Computed values

Within BLYP, Cd5S4Se (R3m) is found to have a calculated band gap of 0.69 eV.

Within PET-OMAD-S (machine-learned potential), Ti₂NiPtGe₂ (No. 115) is found to have a shear modulus (Hill average) of 73.77 GPa, a Young's modulus (Hill average) of 190.5 GPa, a highest zone-centre vibration of the computed cell of 310.3 cm⁻¹, an energy of mixing from TiPtGe and TiNiGe in the F-43m structure of 18.20 meV/atom, a Poisson's ratio (Hill average) of 0.291 and a longitudinal speed of sound in a polycrystal of 5.408 km/s.

Within HSE06, MgZn₄Se₂Te₃ (No. 119) (lattice parameters set to MgCd₄Se₂Te₃ values) is found to have a calculated smallest direct gap of 1.488 eV.

Experimentally, Ba2YTaO6 (Fm-3m) has a band gap of 4.6 eV (powder, diffuse reflectance). Within HSE06, Ba₂YTaO₆ (No. 12) is found to have a calculated smallest direct gap of 5.117 eV.

Within PBEsol, CaLaCu2As2 (P-3m1) (on the lattice of CaLaPd2As2) is found to have a density of states within about 0.2 eV of the Fermi level of 0.328 states/eV per atom.

Al₃Rh₂ (No. 164) was studied in PBEsol, where its formation energy equals -0.81 eV per atom.

Experimentally, InAlP2 (alloy, F-43m) has a refractive index of 2.9251 (film, at 1735.21 nm, spectroscopic ellipsometry at 1.735 µm). Within PBEsol, InAlP₂ (No. 160) ((112̄0) plane strained biaxially by +3%) (remark: doubtful) is found to have a mean electronic relative permittivity of 9.900 and a long-wavelength refractive index (mean over directions) of 3.147.

Within HSE06, MgCdZn₃S₅ (No. 160) is found to have a calculated smallest direct gap of 2.882 eV.

BaAuMg₂Si (No. 107) was studied in PET-OMat-S (machine-learned potential), where its elastic constant C44 equals 27.72 GPa, its Poisson's ratio (Hill average) equals 0.280, its longitudinal speed of sound in a polycrystal equals 3.784 km/s, its transverse speed of sound in a polycrystal equals 2.090 km/s and its elastic Debye temperature equals 237.4 K.

Within PET-OMAD-S (machine-learned potential), V2CuCS2 (P3m1) is found to have a shear modulus (Hill average) of 67.24 GPa, a Young's modulus (Hill average) of 177.4 GPa, an elastic constant C11 of 254.9 GPa, an elastic constant C12 of 91.94 GPa, an elastic constant C13 of 122.4 GPa and an elastic constant C33 of 301.7 GPa.

Measurements on unstrained Ga2S3 (Cc) find a band gap of 3.4 eV. Within HSE06, Ga₂S₃ (No. 44) ((001) plane strained biaxially by +0.5%) is found to have a calculated smallest direct gap of 2.752 eV.

Nb3WO8 (Pm-3m) (+2.4% uniaxial strain along [111], other dimensions held) was studied in PBEsol (remark: without LO-TO splitting), where its highest zone-center phonon frequency equals 537 cm⁻¹.